Computed values

formula; space group; system; theory; theoretical E_gap [eV]; observed
YSc3Al2N6; No. 164; -; r2SCAN; 0.55; -
MgCu2SnTe4; No. 82; -; PBEsol; 0.00; -
SiO2; Ima2; -; PBEsol; 5.70; SiO2 (amorphous, fused silica): band gap 9.0 eV (298 K)
AlHf2VO8; No. 82; +3.6% (001) biaxial strain; PBE; 1.62; -
BaMgCd4Sb4; No. 10; -; LDA; 0.00; -
ordered In0.5Ga0.5N; No. 156; external pressure of 4 GPa; HSEsol; 1.35; In0.5Ga0.5N (alloy, wurtzite, P63mc): band gap 1.75 eV (film, 295 K, optical absorption)
GaAl2As3; I-4m2; on the lattice of GaAl2P3; HSE06@PBE; 1.86; -
HfTiO4; P-4m2; at 12 GPa; GW (G0W0@LDA); 4.07; HfTiO4 (orthorhombic, Pbcn): optical gap 3.42 eV (nanostructure, nanocrystalline sputtered film, allowed indirect transition, optical transmission)